{"compound": "Hf4Se3S5", "space_group": "No. 8", "system": "Cm order with 50% unlike pairs", "method": "HSE06", "calculated smallest direct gap [eV]": 1.458}
{"compound": "K2Se", "space_group": "No. 225", "system": "on the lattice of Rb2Se", "method": "WC", "calculated smallest direct gap [eV]": 2.164}
{"compound": "Gd2Pd6Ga3Al15", "space_group": "No. 155", "method": "PBE+U", "largest spin moment on one atom [μB]": 6.940}
{"compound": "WMo3S8", "space_group": "No. 6", "method": "PET-OMat-S (machine-learned potential)", "remark": "doubtful: it includes the strain energy of another functional's geometry", "formation energy [eV/atom]": -0.65}
{"compound": "Pd3Co", "space_group": "No. 15", "method": "EAM (force field)", "volume [Å³/atom]": 14.0}
{"compound": "L12 Fe3Pd", "space_group": "Pm-3m", "system": "spins alternating (111) planes", "method": "PBEsol", "volume [Å³/atom]": 11.8, "measured": "Fe3Pd (Pm-3m): volume = 13.91 Å³/atom (diffraction)"}
{"compound": "Ge2Si", "space_group": "No. 156", "method": "LDA", "calculated smallest direct gap [eV]": 0.697}
{"compound": "TaInS2", "space_group": "P63/mmc", "method": "r2SCAN", "volume [Å³/atom]": 21.0}
{"compound": "SnSi9", "space_group": "I-4", "method": "AM05", "calculated smallest direct gap [eV]": 1.144}
{"compound": "KNaCo4Se4", "space_group": "No. 12", "system": "+1.5% biaxial strain in the (001) plane", "method": "PBE", "density of states within about 0.2 eV of the Fermi level [states/eV per atom]": 0.791, "spin polarisation near the Fermi level [%]": 29.69, "largest spin moment on one atom [μB]": 1.001, "energy relative to the unstrained cell [meV/atom]": 1.926, "mean in-plane stress, positive in tension [GPa]": 1.140}
{"compound": "BiPF10", "space_group": "No. 2", "system": "+3% biaxial strain in the (010) plane", "method": "LDA", "electron effective mass [m_e]": 1.81}
{"compound": "Fe2PtNi9", "space_group": "P4/mmm", "method": "EAM (force field)", "lowest optical phonon at the zone centre (negative if imaginary) [cm⁻¹]": 91.70}
{"compound": "VCrCl6", "system": "sheet, -1% uniaxial strain in its plane, at right angles to a shortest lattice vector", "method": "PBEsol", "ionization potential [eV]": 5.77}
{"compound": "Li2MgSb2O7", "space_group": "I4/mmm", "system": "at 12 GPa", "method": "PBE", "volume [Å³/atom]": 10.5}
{"compound": "LiFePO4", "space_group": "No. 148", "method": "PET-OMat-S (machine-learned potential)", "remark": "not the ground state", "lowest optical phonon at the zone centre (negative if imaginary) [cm⁻¹]": 94.36}
{"compound": "In4Sb3P", "space_group": "No. 215", "system": "+1.5% uniaxial strain along [110]", "method": "MACE-MPA-0+D3(BJ) (machine-learned potential)", "energy relative to the unstrained cell [meV/atom]": 1.071, "uniaxial stress, positive in tension [GPa]": 0.699}